We ran DFT (r2SCAN) on O₄RuV in Cmmm, #65 and found that its atomic volume is 10.1 Å3/atom.

When As₂Ga₂Ge in R3m, #160 is calculated with r²SCAN+rVV10, the atomic volume is 22.6 Å3/atom.

When AgH₂InP₂Sr₂ in Pmna, #53 is calculated with DFT (r2SCAN), the atomic volume is 19.6 Å3/atom.

When GaHSe in P4₂/mmc, #131 is calculated with DFT (r2SCAN), the atomic volume is 15.9 Å3/atom.

When HfN₂Sc in Pmmn, #59 is calculated with DFT (r2SCAN), the atomic volume is 11.4 Å3/atom.

When AuBaBi₄Cu₂LaTh in Cc, #9 is calculated with DFT (r2SCAN), the atomic volume is 27.2 Å3/atom.

We ran r²SCANh on AsCdSb in I2₁2₁2₁, #24 and found that its atomic volume is 28.3 Å3/atom.

We ran DFT (r2SCAN) on Bi₆O₁₂Te in C2/m, #12 and found that its atomic volume is 19.0 Å3/atom.

When Ca₂FeH₆Ni in Fm-3m, #225 is calculated with DFT (r2SCAN), the atomic volume is 8.5 Å3/atom.

When O₁₃Ti₅V₂ in P-1, #2 is calculated with r²SCAN+U, the atomic volume is 10.5 Å3/atom.

We ran hybrid DFT (HSE06) on HfO₆Po₂ in Immm, #71 and found that its atomic volume is 12.4 Å3/atom.

When O₅V₂ in Ama2, #40 is calculated with hybrid DFT (HSE06), the atomic volume is 18.1 Å3/atom. As measured, O5V2 (Pmmn) has a volume of 12.91 Å³/atom (diffraction).

When NaPb₄Pd₃Tl in P6/mmm, #191 is calculated with DFT (r2SCAN), the atomic volume is 25.3 Å3/atom.

When InGaTe5 in I-4 is calculated with r²SCAN+rVV10, the atomic volume is 32.9 Å3/atom.

When TaTi₂ in P6/mmm, #191 is calculated with DFT (r2SCAN), the atomic volume is 17.7 Å3/atom.

We ran DFT (r2SCAN) on Fe₄Sb₁₂Th in Im-3, #204 and found that its atomic volume is 22.2 Å3/atom.

When W7N in Amm2 is calculated with DFT (r2SCAN), the atomic volume is 14.5 Å3/atom.

We ran DFT (r2SCAN) on BiNiY in P4₂/mmc, #131 and found that its atomic volume is 22.6 Å3/atom.

When O₆TiV₂ in P2₁, #4 is calculated with r²SCAN+U, the atomic volume is 10.1 Å3/atom.

When Ge₇MnO₁₆ in Cmmm, #65 is calculated with hybrid DFT (HSE06), the atomic volume is 9.3 Å3/atom.

We ran DFT (r2SCAN) on AuSc₂Tc in Fm-3m, #225 and found that its atomic volume is 17.7 Å3/atom.

When Ge₂SSe in R3m, #160 is calculated with r²SCAN+rVV10, the atomic volume is 22.6 Å3/atom.

When simple cubic Bi in Pm-3m is calculated with r²SCAN+rVV10, the atomic volume is 33.8 Å3/atom. In the lab, Bi (R-3m) shows a volume of 35.38 Å³/atom (diffraction).

When Cd2Te3O8 in P1 is calculated with DFT (r2SCAN), the atomic volume is 17.3 Å3/atom.